DFT results

WC run on Mn₄PdNi₅ [Pmmm, #47] finished: calculated band gap = 0.00 eV
r2SCAN+rVV10 run on ThIn₂PbTe₄ [P2/m, #10], bromine substitutional on tellurium (Br_Te) (next to 3 In, 2 Pb and 1 Th), 1 in 16 (remark: doubtful: the moment doesn't fit the electron count, so bands are partly filled on this k-mesh) finished: calculated widest gap near the Fermi level = 0.597 eV, calculated gap between filled and empty levels = 0.000 eV
r2SCAN+D3(BJ) run on monoclinic VTe₂, 2D form, 1 layer finished: calculated band gap = 0.00 eV
DFT-PBEsol run on VCu₂(100) [I4/mmm, #139], 8.8 Å film finished: magnetic moment = 0.11 μB/atom
HSE12s run on Zr₂TiNb₂N₅(110) [I4mm, #107], 6.6 Å film (remark: doubtful: it includes the strain energy of another functional's geometry) finished: surface energy = 1.44 J/m2
HISS run on Sn5S6Se4 [C2/m], sheet, 1 layer finished: calculated smallest direct gap = 2.107 eV [observed: bulk SnS1.2Se0.8 (alloy, P-3m1): optical gap = 1.71 eV (300 K, piezoreflectance)]
PET-MAD-S 1.6 (machine-learned potential) run on SrCuAs [P6̄m2, #187] finished: volume = 22.5 Å³/atom
DFT-r2SCAN run on NaCl-type MnN, bismuth substitutional on manganese (Bi_Mn), 1 in 16 (remark: not the ground state; doubtful) finished: substitution energy = 5.23 eV